First-principles data

[the RPA on formation and cohesion (on r2SCAN's orbitals)] alpha-PbO2-type calcium dichloride: formation energy by the RPA = -2.73 eV per atom, cohesive energy by the RPA = 4.02 eV per atom [observed: CaCl2 (Pnnm): formation enthalpy -795.4 kJ/mol, or -2.748 eV/atom (quoted from a thermochemical compilation), cohesive energy 1217.4 kJ/mol (298 K, standard enthalpy of atomisation)]
[r2SCAN] ScZrMn3Co intermetallic (P63mc, No. 186): density = 6.41 g/cm³, energy above competing phases = 47 meV/atom, cohesive energy = 4.19 eV/atom, states at Fermi level = 0.75 per eV per atom
[r2SCAN] ZnIn2GeN4 (Pna21, No. 33): formation energy = -0.18 eV/atom
[r2SCAN+rVV10] CsKAg4Te2Se (C2/m, No. 12): formation energy = -0.57 eV/atom
[PBEsol+DMFT at 600 K with a fixed double counting] Nb2VSe8S (P21/m, No. 11), double counting: fixed, bands: pbesol, kelvin: 600: magnetic ions' share of the states at the poorer edge of the gap by DMFT, taken as 0 if there is no gap or a wide band sets it = 0.00 %
[r2SCAN+U] WO3 (P6mm): volume = 15.2 Å³/atom [observed: WO3 (P21/c): volume 13.24 Å³/atom (diffraction)]
[r2SCAN+rVV10] copper metastannate (CuSnO3) (P-1, No. 2): calculated least direct gap = 1.55 eV
[r2SCAN] Mn7Ge (manganese germanide) (Imm2, No. 44): formation energy = -0.02 eV/atom
[r2SCAN] SrTcAs2 (strontium technetium arsenide) (Imm2, No. 44): density = 6.21 g/cm³, energy above competing phases = 87 meV/atom, cohesive energy = 4.16 eV/atom, states at Fermi level = 0.33 per eV per atom
[HSEsol] CsGe (cesium germanide) (I41/acd, No. 142): magnetic moment = 0.00 μB/atom
[HSE06] In2MoO5 (indium molybdenum oxide) (C2/c, No. 15): calculated least direct gap = 1.93 eV, density = 6.70 g/cm³
[r2SCAN+rVV10] K18SbP5 (P-6m2, No. 187): density = 1.91 g/cm³, energy above competing phases = 8 meV/atom, cohesive energy = 1.94 eV/atom
[r2SCAN] Ag2Ir2O5 (silver iridium oxide) (P2/m, No. 10): formation energy = -0.67 eV/atom
[optB86b-vdW] AuSe2 (gold selenide) (Pa-3, No. 205), non-spin-polarized: volume = 22.8 Å³/atom
[r2SCAN+rVV10] GaAl2MoTe6 (gallium aluminum molybdenum telluride) (Pnma, No. 62): magnetic moment = 0.00 μB/atom
[r2SCAN] TaRe2C (tantalum rhenium carbide) (I4/mmm, No. 139), (110) surface: work function = 4.72 eV
[r2SCAN+U+rVV10] Cu3PdO4 (copper palladium oxide) (Cmmm, No. 65): density = 6.74 g/cm³, energy above competing phases = 13 meV/atom
[r2SCAN] rubidium auride oxide (Rb3AuO) (Pnma, No. 62): shear modulus = 7 GPa, Young's modulus = 17 GPa
[r2SCAN] Li5SbSe (P63/mmc): magnetic moment = 0.00 μB/atom
[r2SCANh] Mn2TcO6 (P-31m): calculated least direct gap = 2.12 eV, density = 5.87 g/cm³, energy above competing phases = 4 meV/atom
[r2SCAN] Ga3N2 (Cmc21): calculated band gap = 0.00 eV
[r2SCAN] Ta2NbC3 (tantalum niobium carbide) (Immm, No. 71): volume = 11.2 Å³/atom
[r2SCAN] CuAl2-type dichromium boride, (321) surface, non-spin-polarized: surface energy = 3.90 J/m2
[r2SCAN] Ti2VMoB8 (R3m): volume = 8.6 Å³/atom
[r2SCAN] ScMn2Si (scandium manganese silicide) (C2, No. 5): formation energy = -0.40 eV/atom
[r2SCAN] Re3OsN (P-6m2): magnetic moment = 0.00 μB/atom
[r2SCAN+rVV10] FeHfNS2 (I4/mmm, No. 139): largest atomic moment = 2.52 μB, magnetisation = 0.00 T, size of the spin polarisation at Fermi level = 0.00 %, lead of parallel spins over the best other order = -13 meV per magnetic atom
[r2SCAN+U] SrNiO(BO3) (Pnma): formation energy = -2.34 eV/atom
[r2SCAN] BiIn3Te6 (bismuth indium telluride) (P21/m, No. 11): formation energy = -0.39 eV/atom
[optB86b-vdW] Mg2Ti intermetallic (P-3m1, No. 164): volume = 19.9 Å³/atom
[r2SCAN+rVV10] Er(OH)Se (P21/c) (remark: 4f moments left out): magnetic moment = 0.00 μB/atom
[r2SCAN] Y2Si (I4/mcm): largest atomic moment = 0.37 μB, magnetisation = 0.30 T, size of the spin polarisation at Fermi level = 0.00 %, lead of parallel spins over the best other order = 8 meV per magnetic atom